First-principles data

1. Hf$_{4}$N$_{4}$At$_{3}$Br (Fmm2): rVV10 theoretical smallest direct gap 1.287 eV
2. alpha-diplatinum silicide: r²SCAN density 16.02 g/cm³, mean distance to the nearest neighbour 2.512 Å, lattice constant a 2.957 Å, lattice constant c 9.913 Å, mean distance from the Pt site to its 12 nearest neighbours 2.809 Å [experiment: density = 15.196 g/cm³ (α, ZrH2 type, at 34 at.% Si, X-ray density), a = 3.948, c = 5.963 Å (diffraction)]
3. Ba$_{2}$H$_{2}$O$_{2}$ClBr (P3m1): r²SCAN density 3.840 g/cm³, mean distance to the nearest neighbour 1.912 Å, lattice constant a 4.464 Å, lattice constant c 10.62 Å, mean distance from the Ba site to its 3 nearest neighbours 2.662 Å
4. CoPt3O6 (Cmmm), at 2 GPa: LDA+U (remark: not the ground state) net magnetic moment 0.30 μB per atom
5. rubidium sodium calcium fluoride Rb$_{2}$NaCaF$_{6}$ (Fm$\bar{3}$m), at 9 GPa: HSE volume 15.1 Å³ per atom
6. Y-Pd-Li-Ag compound Y$_{6}$Pd$_{2}$Li$_{3}$Ag (I4mm): BEEF-vdW density of states within about 0.4 eV of the Fermi level 0.944 states/eV per atom, energy of mixing from Y3PdAg2 and Y3PdLi2 in the P4/mmm structure -6.826 meV/atom
7. Au-Zn-Al compound AuZnAl$_{4}$ (I4$_{1}$/amd), on the lattice of NiZnAl4: r2SCAN+rVV10 density of states within about 0.4 eV of the Fermi level 0.196 states/eV per atom
8. CsInTe (P3m1): GGA-PBEsol formation energy -0.57 eV per atom
9. bismuth dioxide (C2/c): vdW-DF3-opt1 volume 14.2 Å³ per atom [experiment: volume = 13.98 Å³/atom (diffraction)]
10. ordered Ba$_{0.5}$Sr$_{0.5}$Te (R$\bar{3}$m): PBEsol on HSE06 bands + SOC electron mobility at 300 K (mean over directions) 56.34 cm²/(V s), electron mobility at 300 K (in the basal plane) 56.11 cm²/(V s), electron mobility at 300 K (along c) 56.80 cm²/(V s), hole mobility at 300 K (mean over directions) 40.04 cm²/(V s), hole mobility at 300 K (in the basal plane) 39.10 cm²/(V s), hole mobility at 300 K (along c) 41.93 cm²/(V s)
11. Hf-Ta-Cu compound HfTaCu (P4/nmm): GGA-PBEsol volume 17.0 Å³ per atom
12. ordered In$_{0.8}$Ga$_{0.2}$As$_{0.6}$Sb$_{0.4}$ (R3m), +1.5% biaxial strain in the (11-20) plane: r2SCAN+rVV10 theoretical band gap 0.00 eV
13. zinc cadmium indium sulfide Zn$_{3}$Cd$_{2}$In$_{2}$S$_{8}$ (F222), -3.6% biaxial strain in the (001) plane: PET-OMat-S+D3(BJ) (machine-learned potential) lowest optical phonon at the zone centre (negative if imaginary) 34.66 cm⁻¹
14. CsCl-type nickel monoaluminide, -2% uniaxial strain along [110]: r²SCAN (remark: without LO-TO splitting) highest zone-center phonon frequency 326 cm⁻¹
15. Au$_{2}$ZnSiTe$_{4}$ (I$\bar{4}$): LDA formation energy -0.07 eV per atom
16. Sc$_{2}$FeCuCo$_{4}$C$_{2}$ (I4/mmm), at 8 GPa: AM05 density of states within about 0.2 eV of the Fermi level 0.562 states/eV per atom
17. Y-Au-Ag compound YAu$_{4}$Ag$_{2}$ (I4/mmm): HSE theoretical band gap 0.00 eV
18. Te$_{2}$As$_{2}$S (R$\bar{3}$m): HSE06+D3 volume 25.0 Å³ per atom
19. BaSr3C8 (C2): r²SCAN volume 20.4 Å³ per atom
20. Cu5Sn (R32): r²SCAN formation energy 0.05 eV per atom
21. Ba-Pt-In-Sn compound BaPtInSn$_{2}$ (Imm2): PET-OMAD-S (machine-learned potential) volume 26.4 Å³ per atom
22. scandium hafnium aluminum nitride Sc$_{2}$HfAlN (P4/mmm): HSE density of states within about 0.2 eV of the Fermi level 0.415 states/eV per atom
23. TiZr$_{2}$S$_{2}$Se$_{4}$ (C2/m), +1.5% biaxial strain in the (010) plane: rVV10 lowest optical phonon at the zone centre (negative if imaginary) -100.5 cm⁻¹
24. In2Ga2AlAs2P3 (Cm): MACE-MPA-0+D3(BJ) (machine-learned potential) shear modulus (Hill average) 34.96 GPa, Young's modulus (Hill average) 91.28 GPa, highest zone-centre vibration of the computed cell 420.1 cm⁻¹, energy of mixing from In2Ga2AlP5 and In2Ga2AlAs5 in the Imm2 structure -5.397 meV/atom, Poisson's ratio (Hill average) 0.305, Vickers hardness (empirical estimate) 5.279 GPa
25. Heusler MnPd$_{2}$Ge: GGA-PBEsol lowest optical phonon at the zone centre (negative if imaginary) 105.0 cm⁻¹
26. full-Heusler MnCo$_{2}$Al, +2.4% biaxial strain in the (111) plane: HSE net magnetic moment 1.87 μB per atom [experiment: unstrained MnCo2Al (Fm-3m): saturation moment per atom = 1 μB]
27. RhAgTe4 (P2/m): r²SCAN lattice constant a 5.303 Å, lattice constant b 4.083 Å, lattice constant c 7.517 Å, density 7.360 g/cm³, mean distance to the nearest neighbour 2.680 Å, mean distance from Rh to its 6 nearest neighbours 2.674 Å
28. ZnAl2O4 spinel (Fd-3m), -0.75% uniaxial strain along [110]: HSE theoretical band gap 5.98 eV
29. NiAs-type IrSn (P63/mmc), +0.5% biaxial strain in the (11-20) plane: SOGGA density of states within about 0.2 eV of the Fermi level 0.386 states/eV per atom, mean Fermi velocity 7.907 10⁵ m/s, energy relative to the unstrained cell 0.621 meV/atom, mean in-plane stress, positive in tension 0.968 GPa
30. Ta2NbCN2 (Pm): GGA-PBEsol volume 11.5 Å³ per atom
31. hafnium vanadium aluminum carbide Hf$_{3}$VAl$_{2}$C$_{2}$ (P3m1): r²SCAN theoretical band gap 0.00 eV
32. magnesium gold arsenide MgAu$_{5}$As (P4/mmm): MACE-MPA-0 (machine-learned potential) volume 19.2 Å³ per atom